Q: What does r²SCAN give for TaPO5 (space group C2/c) (-1.2% biaxial strain in the (100) plane)?
A: The volume is 12.4 Å³ per atom.
Experimentally, unstrained TaPO5 (P21/c) has a volume of 14.08 Å³/atom (diffraction).

Q: What does r²SCAN give for HfTiTa2Si8 (space group Pm) (-1.2% biaxial strain in the (001) plane)?
A: The density of states within about 0.4 eV of the Fermi level is 0.377 states/eV per atom, the energy relative to the unstrained cell is 4.697 meV/atom and the mean in-plane stress, positive in tension is -4.328 GPa.

Task: estimate the DFT-LDA result for Ge2ZrTiO6 (space group Pmm2) (remark: without LO-TO splitting).
Answer: highest zone-center phonon 806 cm⁻¹

Q: What does GGA-PBEsol give for Ge5Sn (space group P2/m) (+2.4% biaxial strain in the (001) plane, other dimensions held)?
A: The density of states within about 0.4 eV of the Fermi level is 0.089 states/eV per atom, the energy relative to the unstrained cell is 12.49 meV/atom and the mean in-plane stress, positive in tension is 3.264 GPa.

Task: estimate the rev-vdW-DF2 result for tetragonal BiOBr (space group P4/nmm) (+1.5% uniaxial strain along [100]).
Answer: electron effective mass 0.40 electron masses

Task: estimate the PET-MAD-S 1.6+D3(BJ) (machine-learned potential) result for ordered Ga0.2Al0.8As (space group Cm).
Answer: lowest optical phonon at the zone centre (negative if imaginary) 77.31 cm⁻¹

Task: estimate the GGA-PBE result for Ti2MnIr (space group P4/mmm).
Answer: formation energy -0.69 eV per atom

Q: What does GGA-PBEsol give for spinel Y2CdS4 (at 0.5 GPa) (remark: without LO-TO splitting)?
A: The highest zone-center phonon is 336 cm⁻¹.

Task: estimate the GGA-PBEsol result for spinel Si3N4 (-0.75% biaxial strain in the (001) plane).
Answer: volume 8.2 Å³ per atom
In experiments on unstrained Si3N4 (P63/m), the volume is 10.40 Å³/atom (295 K, diffraction).

Q: What does SevenNet-l3i5 (machine-learned potential) give for PdNi (space group R-3m) (started as CuPt type)?
A: The formation energy is 0.06 eV per atom.

Task: estimate the HSE06@PBE result for MgCd2Zn3O6 (space group C222) (+0.5% biaxial strain in the (010) plane).
Answer: theoretical smallest direct gap 2.027 eV

Q: What does TPSS give for Ni5Ge3 (space group C2/c)?
A: The density of states within about 0.4 eV of the Fermi level is 0.532 states/eV per atom.

Task: estimate the rev-vdW-DF2 result for BiCoO2S (space group Pmm2).
Answer: volume 14.9 Å³ per atom

Task: estimate the revPBE result for NaCa2LaTi4O12 (space group P-42m) (remark: doubtful: it includes the strain energy of another functional's geometry).
Answer: formation energy -2.91 eV per atom

Q: What does optB88-vdW give for PtPd3Ni2Si3 (space group Amm2) (-2% uniaxial strain along [001])?
A: The theoretical band gap is 0.00 eV.

Q: What does GGA-PBE give for Ag2VNbO6 (space group R3)?
A: The density is 6.246 g/cm³, the mean distance to the nearest neighbour is 1.924 Å, the lattice constant a is 5.506 Å, the lattice constant c is 13.84 Å and the mean distance from the V site to its 6 nearest neighbours is 1.963 Å.

Task: estimate the GGA-PBEsol result for stishovite (SiO2) (space group P42/mnm) (at 2 GPa).
Answer: theoretical smallest direct gap 5.424 eV
Measurements on SiO2 (P42/mnm) at ambient pressure find an optical gap of 8.75 eV (single crystal, 290 K, optical absorption threshold).

Task: estimate the GGA-PBEsol result for CuPt-ordered In0.5Ga0.5As (space group R3m) (+4.5% biaxial strain in the (0001) plane, other dimensions held) (remark: without LO-TO splitting).
Answer: highest zone-center phonon 229 cm⁻¹

Task: estimate the MACE-MPA-0 (machine-learned potential) result for Heusler Ru2TiSn.
Answer: longitudinal speed of sound in a polycrystal 6.267 km/s, transverse speed of sound in a polycrystal 3.444 km/s and elastic Debye temperature 460.7 K

Task: estimate the r²SCAN result for PtPb3P2 (space group P1).
Answer: density of states within about 0.4 eV of the Fermi level 0.325 states/eV per atom

Q: What does PET-OMat-S (machine-learned potential) give for Hf3Ta2Ga3 (space group P63/mcm)?
A: The bulk modulus is 140 GPa.

Q: What does GGA-PBEsol give for rock-salt CoH?
A: The volume is 6.1 Å³ per atom.

Q: What does GGA-PBEsol give for BaPd2Bi2 (space group P4/mmm) (remark: without LO-TO splitting)?
A: The highest zone-center phonon is 168 cm⁻¹.

Task: estimate the TPSS result for Mn3TeO6 (space group R-3) (remark: not the ground state).
Answer: largest spin moment on one atom 4.446 μB

Task: estimate the r²SCAN result for SrPbTi2O6 (space group P4mm).
Answer: volume 12.1 Å³ per atom

Q: What does r2SCAN+rVV10 give for NiC6 (space group P6/mmm)?
A: The volume is 8.2 Å³ per atom.

Q: What does GGA-PBEsol give for TiNbO4 (space group P-4m2)?
A: The density of states within about 0.2 eV of the Fermi level is 0.968 states/eV per atom and the largest spin moment on one atom is 0.000 μB.

Q: What does GGA-PBE give for NbZn3 (space group Pm-3m) (on the lattice of MnZn3)?
A: The density of states within about 0.2 eV of the Fermi level is 0.320 states/eV per atom, the mean Fermi velocity is 5.806 10⁵ m/s, the shear modulus (Hill average) is 96.54 GPa, the Young's modulus (Hill average) is 247.6 GPa, the elastic constant C11 is 280.4 GPa and the elastic constant C12 is 144.6 GPa.

Q: What does GGA-PBEsol give for Pb4Sb2O (space group I4/mmm)?
A: The density is 9.365 g/cm³, the mean distance to the nearest neighbour is 2.716 Å, the lattice constant a is 4.870 Å, the lattice constant c is 16.27 Å and the mean distance from the Pb site to its first shell of neighbours is 2.527 Å.

Task: estimate the GGA-PBE result for Cu2InScO4 (space group P-3m1).
Answer: shear modulus (Hill average) 41.42 GPa, Young's modulus (Hill average) 112.2 GPa, elastic constant C11 182.5 GPa, elastic constant C12 67.53 GPa and elastic constant C13 94.74 GPa

Q: What does LAK give for Sb4AlGaN6 (space group Cm)?
A: The hole mass (harmonic mean over directions) is 1.778 m_e.

Q: What does GGA-PBE give for zinc-blende AlN?
A: The formation energy is -1.39 eV per atom.
Experimentally, AlN (hexagonal, P63mc) has a formation enthalpy of -318 kJ/mol (298.15 K).